Computed values

Compound, Symmetry, Case, experiment, Functional, Remark, Result
ordered NiGe₀.₅Si₀.₅, No. 31, -1% uniaxial strain along [010], -, PET-OMat-S (machine-learned potential), -, volume 12.8 Å³/atom
Rb₂FBr, No. 127, +0.5% uniaxial strain along [100], -, DFT-PBE, -, volume 32.5 Å³/atom
MgPbSe2, R3m, -, -, PET-MAD-S 1.6 (machine-learned potential), -, lowest optical phonon at the zone centre (negative if imaginary) 19.99 cm⁻¹
copper(I) gallium oxide, No. 107, -, -, optB88-vdW, -, density of states within about 0.2 eV of the Fermi level 0.495 states/eV per atom; mean Fermi velocity 3.514 10⁵ m/s
β-tin elemental silicon, -, -, Si (α): density 2.33 g/cm³ (298 K), DFT-PBEsol, -, density 3.104 g/cm³; mean distance to the nearest neighbour 2.480 Å; lattice constant a 4.782 Å; lattice constant c 2.627 Å; shortest distance from Si to another atom 2.480 Å
Hf₃Sn₃N₈, No. 166, -, -, DFT-PBEsol, -, formation energy -0.85 eV/atom
CdZn₂PSb, No. 99, -, -, DFT (LDA), -, density of states within about 0.2 eV of the Fermi level 0.329 states/eV per atom
ordered In₀.₇₅Ga₀.₂₅Se₀.₇₅S₀.₂₅, No. 156, -, -, PET-OMAD-S+D3(BJ) (machine-learned potential), -, volume 25.4 Å³/atom
AlBN₂, No. 156, -, -, PET-MAD-S 1.6 (machine-learned potential), -, volume 8.2 Å³/atom
TiMo2PtS8, P3m1, +1% biaxial strain in the (0001) plane, -, PBE+D3(BJ), -, "density of states within about 0.4 eV of the Fermi level 0.323 states/eV per atom; energy relative to the unstrained cell 2.134 meV/atom; mean in-plane stress, positive in tension 1.946 GPa"
YPtBi, F-43m, -1% uniaxial strain along [111], -, optB88-vdW, -, volume 25.6 Å³/atom
BeO, F-43m, -, BeO (P63mc): volume 6.90 Å³/atom (diffraction), WC, -, volume 6.9 Å³/atom
GaYN₂, No. 8, -, -, DFT-PBE, doubtful, hole mass (harmonic mean over directions) 2.279 m_e
K₂ReCl₃Br₃, No. 160, +1.5% shear strain between [0001] and [1-100], -, DFT-PBE, -, net magnetic moment 0.33 μB/atom
VAl, P-6m2, +1.5% biaxial strain in the (0001) plane, -, PET-OMat-S (machine-learned potential), -, volume 14.9 Å³/atom
Ti2GaAl, Cmmm, -0.75% uniaxial strain along [010], -, PET-OMat-S (machine-learned potential), -, volume 15.9 Å³/atom
NbMo₃S₈, No. 44, -, -, PBE+D3(BJ), -, volume 17.5 Å³/atom
Pb2FeTaO6, P4/mmm, "+2% biaxial strain in the (100) plane, other dimensions held", -, DFT-PBE, -, mean distance to the nearest neighbour 2.147 Å; shortest distance from O to its first shell of neighbours 1.994 Å; longest distance from O to its first shell of neighbours 2.192 Å
Al₂S₂Se, No. 164, -, -, RPBE, doubtful, mean electron effective mass 0.26 m_e
thortveitite-type cadmium diarsenate, -, -1.2% uniaxial strain along [001], "unstrained Cd2As2O7 (C2/m): volume 13.55 Å³/atom (293 K, diffraction)", MACE-MPA-0 (machine-learned potential), -, volume 14.5 Å³/atom
BaEuAl₈, No. 65, -, -, MACE-MPA-0 (machine-learned potential), -, volume 22.3 Å³/atom
Ag₄TiSe₂S₂, No. 113, -, -, DFT (LDA), -, computed band gap 0.80 eV
Cu4ICl3, P-43m, -, -, MACE-MPA-0 (machine-learned potential), without LO-TO splitting, highest zone-center phonon frequency 194 cm-1
Ti₂SiTe₆, No. 12, +2% biaxial strain in the (001) plane, -, DFT-PBEsol, -, density of states within about 0.2 eV of the Fermi level 0.467 states/eV per atom
tetragonal SiS2, I-42d, -, "SiS2 (Ibam): formation enthalpy -250.6 kJ/mol, or -0.8658 eV/atom (298 K)", optB88-vdW, -, formation energy -0.79 eV/atom
ordered Si₀.₅Ge₀.₁₂₅Sn₀.₃₇₅, No. 3, +3% uniaxial strain along [010], -, DFT-r2SCAN, -, computed band gap 0.00 eV
ordered W₀.₅Mo₀.₅S₁.₇₅Se₀.₂₅, No. 6, -, -, rev-vdW-DF2, -, hole mass (harmonic mean over directions) 0.718 m_e
As₂AlB₃N₆, No. 156, at 6 GPa, -, GFN1-xTB (tight binding), -, density of states within about 0.4 eV of the Fermi level 0.229 states/eV per atom
ordered ZnSn₀.₅Si₀.₅O₃, No. 146, -, -, DFT-PBE, -, volume 10.7 Å³/atom
GeSiO4, F-43m, -, -, HSE06@PBE, -, computed band gap 5.94 eV
TaVWC₂, No. 160, -, -, SCAN, -, formation energy -0.37 eV/atom
Ba₃ZrTi₂O₉, No. 99, at 15 GPa, -, PET-MAD-S 1.6 (machine-learned potential), -, volume 12.5 Å³/atom